Calculated properties

Q: What does r²SCAN give for Ag2CuAl4 (R3m) (-1% biaxial strain in the (0001) plane)?
A: The εzz (z normal to the (0001) plane) is 0.662 %.

Task: estimate the BLYP result for Cu3AgCd2Si2Se8 (C2).
Answer: cell volume per atom 25 A^3/atom

Task: estimate the r²SCAN result for Fe2AlS2 (I4/mmm).
Answer: cell volume per atom 16 A^3/atom

Q: What does HSE03 give for NaO (Cmce)?
A: The computed bandgap is 4.1 eV.

Task: estimate the rVV10 result for C8H5FN2O6 (P-1).
Answer: cell volume per atom 10 A^3/atom

Measurements on C4H8N10O8 (P-1) find a volume of 9.79 Å³/atom (296 K, diffraction).
Q: What does SevenNet-0+D3(BJ) (machine-learned potential) give for C4H8N10O8 (P-1)?
A: The cell volume per atom is 10 A^3/atom.

Q: What does PET-OMAD-S (machine-learned potential) give for CSi4 (I41/amd)?
A: The cell volume per atom is 16 A^3/atom.

Task: estimate the r²SCAN result for Ba3GaO4F (I4/mcm).
Answer: cell volume per atom 17 A^3/atom

Q: What does GGA-PBEsol give for Mg2CdAuZn4 (Pm) (remark: doubtful: it relaxed to a cell whose proportions differ from the given one's by over 8%)?
A: The density of electronic states g(E) within roughly 0.2 eV on either side of the Fermi level is 0.374 states/eV per atom.

Q: What does vdW-DF-C09 give for TaNbNi3 (P4mm) (remark: doubtful: it includes the strain energy of another functional's geometry)?
A: The formation enthalpy is -0.3 eV/atom.

Q: What does HSE give for Pb4S2SeTe (R3m)?
A: The computed direct gap Eg,dir is 0.932 eV.

Task: estimate the PBEsol+D3(BJ) result for Sr3Al2O6 (I4/mmm) (+1.2% biaxial strain in the (100) plane).
Answer: conduction-band effective mass 0.53 m_e